DFT results

YSc$_{3}$In$_{2}$P$_{5}$N in C2/m, #12 / DFT (PBEsol) / V/N 19 Å³ per atom
half-Heusler LuPtBi(110), 4.6 Å thick layer / DFT-LDA / mean distance to the closest neighbouring atom 2.663 angstrom / slab thickness between the outermost nuclei 2.775 angstrom / minimum interatomic distance 2.585 angstrom
Ti$_{5}$Ge$_{3}$ in P6$_{3}$/mcm, #193, neutral C$_{i}$ defect, titanium-rich, 32 atoms/cell / MS2 (remark: doubtful: it includes the strain energy of another functional's geometry) / formation enthalpy -2.0 eV
ordered Sn$_{0.5}$Ge$_{0.5}$Se in P2$_{1}$/m, #11, atomically thin sheet, 2-layer-thick film / rev-vdW-DF2 (remark: doubtful) / cleavage energy 0.4 J/m²
GaP, Si$_{Ga}$ defect, 1 out of 16 / WC / computed width of the largest electronic gap close to E$_{F}$ 1.424 eV / computed energy separation between the highest filled and lowest empty states 0.000 eV [expt.: undoped GaP (zinc blende, F-43m): band gap 2.26 eV (indirect)]
ZrBr in R$\bar{3}$m, #166 / rev-vdW-DF2 / V/N 25 Å³ per atom [expt.: volume 24.86 Å³/atom (diffraction)]
Na$_{2}$S$_{3}$ in Cmc2$_{1}$, #36 / r²SCAN+rVV10 / E$_{f}$ -0.9 eV per atom [expt.: Na2S3 (phase not stated): formation enthalpy -103.4 kcal/mol (298 K)]
rock-salt NaF(110) in Fm$\bar{3}$m, #225, 11.3 Å thick layer / RPBE / surface energy γ 0.6 J/m²